Simulation summary

## tetragonal BiOI [P4/nmm]
r2SCAN results
average volume per atom: 26 Å³/atom
lab value: volume = 24.34 Å³/atom (295 K, diffraction)

## Be3CoNi2 [P-3m1, trigonal]
r2SCAN results
shear modulus μ: 140 GPa
Young's modulus (Y): 343 GPa